According to GGA-PBEsol, Y2ScInN4 (space group Cm) (+2% biaxial strain in the (001) plane) has a lattice constant a of 11.24 Å, a lattice constant b of 3.411 Å, a lattice constant c of 5.702 Å, a density of 6.079 g/cm³, a mean distance to the nearest neighbour of 2.291 Å and a shortest distance from In to its first shell of neighbours of 2.312 Å.
At the MACE-MPA-0 (machine-learned potential) level, SnPb7 (space group Pmm2) shows a bulk modulus of 25 GPa.
According to r²SCAN, SnGeSi4 (space group Cm) (+2.4% uniaxial strain along [100]) has a volume of 24.9 Å³/atom.
At the PW91 level, a nanosheet of MoReS4 (on the lattice of MoReSe4) shows a density of states within about 0.2 eV of the Fermi level of 0.458 states/eV per atom.
According to PBE+SOC, rocksalt barium selenide (space group Fm-3m) has a shear modulus (Hill average) of 22.27 GPa, a Young's modulus (Hill average) of 55.80 GPa, an elastic constant C11 of 85.28 GPa, an elastic constant C12 of 13.84 GPa, an elastic constant C44 of 16.07 GPa and a Poisson's ratio (Hill average) of 0.253.
At the GGA-PBEsol level, ScI3O9 (space group P63) shows an electron effective mass of 1.11 m_e.
At the LDA level, MnCoNi2 (space group Pmmm) (-0.8% biaxial strain in the (001) plane) (remark: not the ground state; doubtful) shows a volume of 10.0 Å³/atom.
At the PW91 level, Si7C (space group P3m1) (-1.6% uniaxial strain along [11-20]) shows a density of states at the Fermi level of 0.089 states/eV per atom.
At the GGA-PBE level, zinc-blende AlP (space group F-43m) (+2.25% biaxial strain in the (001) plane) shows a density of 2.256 g/cm³, a mean distance to the nearest neighbour of 2.403 Å, a shortest distance from Al to its first shell of neighbours of 2.403 Å, a longest distance from Al to its first shell of neighbours of 2.403 Å and a strain normal to the (001) plane of -2.243 %. In experiments on unstrained AlP (zincblende, F-43m), the density is 2.42 g/cm³ (298 K).
At the GGA-PBE level, ScYN2 (space group P4/mmm) shows a shear modulus (Hill average) of 132.7 GPa, a Young's modulus (Hill average) of 317.4 GPa, an elastic constant C11 of 351.6 GPa, an elastic constant C12 of 78.15 GPa, an elastic constant C13 of 89.59 GPa and an elastic constant C33 of 346.6 GPa.
At the GGA-PBEsol level, Sr2ZrHfO6 (space group I4/m) shows a volume of 13.6 Å³/atom.
At the HSE level, barium tin oxide (space group Pm-3m) (on the lattice of BaFeO3) shows a computed smallest direct gap of 5.005 eV. Experimentally, unstrained BaSnO3 (cubic perovskite, Pm-3m) has a smallest direct gap of 3.5 eV (approximate).
At the PBE+D3(BJ) level, cadmium(II) chloride (space group R-3m) (-1% biaxial strain in the (0001) plane) shows a static dielectric constant of 6.9.
At the GGA-PBE level, silicon dioxide (space group Pna21) (-0.75% uniaxial strain along [001]) shows a volume of 15.3 Å³/atom. In experiments on unstrained SiO2 (P3121), the volume is 12.56 Å³/atom (diffraction).
According to SevenNet-l3i5 (machine-learned potential), MgZnO2 (space group R-3m) has an elastic Debye temperature of 558.7 K.
According to GGA-PBEsol, tetragonal barium peroxide (+1% uniaxial strain along [100]) has a lattice constant c of 6.743 Å, a density of 5.827 g/cm³, a mean distance to the nearest neighbour of 1.863 Å, a shortest distance from O to its first shell of neighbours of 1.478 Å, a longest distance from O to its first shell of neighbours of 1.478 Å and a mean transverse strain of -0.307 %. In the lab, unstrained BaO2 (C11, I4/mmm) shows a = 3.806, c = 6.841 Å. In the lab, unstrained BaO2 (tetragonal, I4/mmm) shows a density of 5.43 g/cm³.
According to LDA, TiSnSe4 (space group P2/m) (-3% biaxial strain in the (100) plane) has a density of states within about 0.2 eV of the Fermi level of 0.261 states/eV per atom, an energy relative to the unstrained cell of 13.01 meV/atom and a mean in-plane stress, positive in tension of -3.292 GPa.
At the PET-OMat-S (machine-learned potential) level, PbSi2CGe2 (space group Imm2) (remark: doubtful: it relaxed to a cell whose proportions differ from the given one's by over 8%) shows a volume of 21.5 Å³/atom.
According to GGA-PBE, Ti2HfCN2 (space group P3m1) (-1.2% biaxial strain in the (0001) plane) has a density of states within about 0.2 eV of the Fermi level of 0.350 states/eV per atom.
According to r²SCAN, CaMnAsBi (space group I4/mmm) (+3% biaxial strain in the (001) plane) has a magnetic moment of 0.00 μB/atom.
According to GGA-PBE, MgScGaO4 (space group R3m) has an electron effective mass of 0.42 m_e.
According to PET-OMat-S (machine-learned potential), HfZrN2 (space group P3m1) has a bulk modulus of 243 GPa.
At the SevenNet-0 (machine-learned potential) level, PZT 50/50 (space group P4/mmm) (on the lattice of Ba2ZrTiO6) shows a lowest optical phonon at the zone centre (negative if imaginary) of -261.1 cm⁻¹.
According to GGA-PBEsol, clinopyroxene-type lithium metavanadate (-3% uniaxial strain along [001]) has a longest distance from Li to its first shell of neighbours of 2.204 Å and a mean transverse strain of 1.037 %.